Computed values

forsterite (Mg2SiO4) [Pnma], on the r2SCAN structure / LAK / calculated band-gap energy: 5.8 eV; vs expt.: band gap 8.8 eV (forsterite, 298 K, approximate value)
Sr2SnSe5 [P21212], on the r2SCAN+rVV10 structure / PBEsol-1/2 / calculated band-gap energy: 1.5 eV
gamma-Ag2WO4 / vdW-DF3-opt2 / calculated band-gap energy: 1.6 eV; vs expt.: band gap 3.21 eV (powder, diffuse reflectance)
BiCu3S3 [P212121], on the r2SCAN structure / mBJ / calculated band-gap energy: 1.0 eV; vs expt.: optical gap 1.45 eV (approximate value)
PbVO3Cl [Pnma], on the r2SCAN+rVV10 structure / r²SCAN with spin-orbit coupling / calculated band-gap energy: 2.3 eV; vs expt.: band gap 2.25 eV (powder, diffuse reflectance)
RbCuZrSe3 [Cmcm] / r²SCANh / calculated band-gap energy: 1.1 eV; vs expt.: band gap 0.95 eV (diffuse reflectance)
Sr2CuO2Cl2 [I4/mmm] / revPBE+D3 / calculated band-gap energy: 0.0 eV; vs expt.: optical gap 2.0 eV (roughly, at the peak of the charge-transfer exciton, at an unstated temperature, from the optical absorption spectrum)
FeSi-type MnSi / HSEsol / calculated band-gap energy: 0.0 eV; vs expt.: band gap 0 eV (a metal, no gap)
EuMnO3 [Pnma] / r²SCANh / calculated band-gap energy: 0.0 eV
TeCl4 [C2/c] / HSEsol / calculated band-gap energy: 4.0 eV
Cs3Nb2AsSe11 [Cc] / rVV10 / calculated band-gap energy: 1.0 eV
marcasite-type OsP2 [Pnnm] / HSE06+D3 / calculated band-gap energy: 1.5 eV; vs expt.: band gap 1.13 eV (powder, 298 K, diffuse reflectance)
CaTaO2N [Pmc21] / RPBE / calculated band-gap energy: 2.0 eV; vs expt.: CaTaO2N (Pnma): optical gap 2.48 eV (powder, 298 K, approximate absorption onset, UV-Vis reflectance)
ZnSb2O6 [P42/mnm], on the r2SCAN structure / LAK / calculated band-gap energy: 1.9 eV; vs expt.: band gap 3.35 eV (powder, UV-vis diffuse reflectance)
Ba3MgTa2O9 [P-3m1], on the r2SCAN structure / G0W0@HSE06 / calculated band-gap energy: 5.8 eV
monoclinic TlGaSe2 [C2/c] / LAK / calculated band-gap energy: 2.1 eV; vs expt.: band gap 1.93 eV (indirect)
SbSBr [Pnma], on the r2SCAN+rVV10 structure / B3LYP (remark: it relaxed far from the starting structure) / calculated band-gap energy: 2.8 eV; vs expt.: band gap 2.22 eV
CaNb2O6 [Pbcn], on the r2SCAN structure / PBE0 / calculated band-gap energy: 6.1 eV
α-NaSbS2, on the r2SCAN structure / r²SCAN0 / calculated band-gap energy: 2.4 eV; vs expt.: optical gap 1.73 eV (at room temperature, by diffuse reflectance, on a powder)
NaSb [P21/c], on the r2SCAN+rVV10 structure / G0W0@r²SCAN / calculated band-gap energy: 1.2 eV; vs expt.: band gap 0.8 eV (monoclinic, approximate)
chalcopyrite ZnSnP2 [I-42d], on the r2SCAN structure / G0W0@r²SCAN / calculated band-gap energy: 1.7 eV; vs expt.: band gap 1.45 eV (chalcopyrite, 300 K, direct, undoped)
orthorhombic ZnSb [Pbca], on the r2SCAN structure / HISS / calculated band-gap energy: 0.8 eV; vs expt.: band gap 0.56 eV (orthorhombic, 0 K)
Ba5In4Te4S7 [Imm2], on the r2SCAN+rVV10 structure / PBE0 / calculated band-gap energy: 2.7 eV; vs expt.: band gap 2.13 eV (optical absorption edge)
monoclinic B2S3 [P21/c] / MS2 / calculated band-gap energy: 2.7 eV; vs expt.: B2S3 (phase not stated): band gap 3.7 eV